First-principles data

Compound & Symmetry & System & measured & Method & V/N [Å³/atom] \\
\hline
W$_3$NbS$_7$Se & No. 156 & - & - & PBE+D3(BJ) & 17.9 \\
CrLaCsO$_4$ & No. 129 & - & - & PBE+U & 16.2 \\
GaScN$_2$O$_8$ & No. 81 & - & - & DFT-PBEsol & 12.0 \\
Pb$_5$SnC$_4$Ge$_2$ & No. 156 & - & - & optB86b-vdW & 22.2 \\
NiTiSi$_2$ & No. 123 & (010) biaxial strain, ε = -0.75% & - & DFT-PBEsol & 12.4 \\
CsLuTi2O6 & Amm2 & - & - & MACE-MPA-0 (machine-learned potential) & 13.1 \\
Ni$_9$PtFe$_2$ & No. 65 & - & - & DFT-PBEsol & 11.0 \\
FeBiLaScO$_6$ & No. 146 & (0001) biaxial strain, ε = +2.4% & - & DFT-PBEsol & 13.1 \\
Cd2SeTe & R3m & - & - & DFT (LDA) & 30.5 \\
NbTiO$_4$ & No. 119 & (001) biaxial strain, ε = +1.2% & - & vdW-DF & 13.0 \\
In$_3$PAs$_2$ & No. 44 & - & - & PET-OMAD-S+D3(BJ) (machine-learned potential) & 26.4 \\
NaLiGa8 & C2/m & - & - & PET-MAD-S 1.6 (machine-learned potential) & 19.1 \\
Pt$_3$SSe$_5$ & No. 156 & (0001) biaxial strain, ε = +2% & - & PBE+D3(BJ) & 19.5 \\
hexagonal Li3Sb & P63/mmc & at 3 GPa & Li3Sb (P63/mmc) at ambient pressure: volume = 19.88 Å³/atom (diffraction) & DFT-r2SCAN & 18.2 \\
Sn$_2$Ge$_2$SSe$_7$ & No. 8 & +2% axial strain in the [001] direction & - & PBE+D3(BJ) & 23.7 \\
Sn$_2$TiS$_2$Se$_4$ & No. 156 & +2% axial strain in the [11$\bar{2}$0] direction & - & CHGNet 0.3.0+D3(BJ) (machine-learned potential) & 22.4 \\